{"formula": "InGaAl₄P₆", "sg": "P3m1, #156", "case": "-1% isotropic strain within the (0001) plane", "xc": "PBEsol", "remark": "without LO-TO splitting", "highest Γ-point phonon frequency [1/cm]": 474}
{"formula": "GaAl2B2N5", "sg": "Cm", "case": "+1.8% shear strain between [001] and [010]", "xc": "PET-MAD-S 1.6 (machine-learned potential)", "remark": "without LO-TO splitting", "highest Γ-point phonon frequency [1/cm]": 1015}
{"formula": "TiB", "sg": "Pnma, #62", "xc": "r2SCAN+rVV10", "volume [A^3/atom]": 10.5, "experiment": "volume = 10.67 Å³/atom (diffraction)"}
{"formula": "ordered Sn₀.₁₂₅Si₀.₃₇₅Ge₀.₅", "sg": "R3m, #160", "xc": "r2SCAN", "volume [A^3/atom]": 23.1}